Calculated properties

* NiPt4Ag3 (P3m1): MACE-MPA-0 (machine-learned potential) ΔHf 0.06 eV/atom
* Ga6Se5S (P3m1): r²SCAN+D3(BJ) ΔHf -0.70 eV/atom
* krypton (Kr) (Fm-3m): LDA+SOC (remark: doubtful: the result may owe much to the strain of another method's geometry) hole effective mass (harmonic mean over directions) 2.555 m0
* C3H5N5 (P21/c), P = 1 GPa: HSE06+D3(BJ) average volume per atom 8.5 Å³ per atom; vs lab value: C3H5N5 (P21/c) at ambient pressure: volume = 9.31 Å³/atom (295 K, diffraction)
* MgHg2STe2 (P3m1): SG4 ΔHf -0.40 eV/atom
* SrMg2Ni (Cmcm): BEEF-vdW ΔHf -0.13 eV/atom
* SrZrTeO6 (P312): RPA@r²SCAN ΔHf -2.54 eV/atom
* WNiRu3 (Cm): RPA@r²SCAN ΔHf 0.06 eV/atom
* Mn2FePd9 (P-3m1), at the lattice parameters of Mn2FeNi9: r²SCAN mean NN distance 2.495 Å, average distance from the Pd site to its 12 nearest neighbors 2.501 Å
* LaPtPd2Ga2 (Cmmm), (010) biaxial strain, ε = -3.6%: HSE06 calculated Eg 0.00 eV
* Mn3Co4Al (Cmmm), Cmmm-ordered, unlike-pair fraction 33%: r²SCAN average DOS within approximately ±0.4 eV of the Fermi level 0.717 states/eV per atom, spin polarization near EF 43.71 %, largest atomic spin magnetic moment 3.032 μ_B, relative energy vs. I4/mmm ordering 8.380 meV atom⁻¹
* CBr4N2S3 (Pna21), at 1 GPa: LDA CBM effective mass 4.49 m0
* ZrO2 (Pca21), +3% biaxial strain in the (010) plane, other dimensions held: LDA calculated direct band gap 3.999 eV; vs lab value: unstrained ZrO2 (monoclinic, P21/c): smallest direct gap = 5.3 eV (electron energy loss spectroscopy)
* HZnOF (Pmn21): QSGW calculated Eg 7.30 eV; vs lab value: HZnOF (Pna21): optical gap = 3.6 eV (298 K, direct transition assumed in Tauc analysis, UV-Vis Tauc plot)
* SrPtP6 (C2/m): SOGGA ΔHf -0.43 eV/atom
* BaBiSbB2O7 (R3): r²SCAN hole effective mass (harmonic mean over directions) 1.258 m0
* HP1-silicon(IV) sulfide, +1.2% shear, axes [010] and [100]: rev-vdW-DF2 hole effective mass (harmonic mean over directions) 1.391 m0, strain energy per atom 0.118 meV atom⁻¹, σ_shear 0.147 GPa
* UCd2O5 (C2/c), +2% biaxial strain in the (001) plane: HISS+SOC calculated Eg 4.45 eV
* C6H6Se6 (P21/c): rVV10 average volume per atom 15.3 Å³ per atom
* Co5Pd3 (R3m), nonmagnetic calculation: r²SCAN+rVV10 average DOS within approximately ±0.2 eV of the Fermi level 2.305 states/eV per atom
* Ta11Cr (Cmmm), (100) biaxial strain, ε = +0.8%: r²SCAN lattice parameter a 4.588 Å, b-axis length 13.99 Å, unit cell dimension c 6.611 Å, ρ_calc 15.99 g cm⁻³, mean NN distance 2.793 Å, shortest Cr–X distance (X in the first shell) 2.765 Å
* Gd3O (P6322): PBEsol ΔHf -1.44 eV/atom
* Cu2ZnSiS2Se2 (Fmm2): MS2 CBM effective mass 0.18 m0
* ordered Zr0.75Ti0.25S2 (R-3m), P = 3 GPa: HSE06+D3 calculated Eg 0.91 eV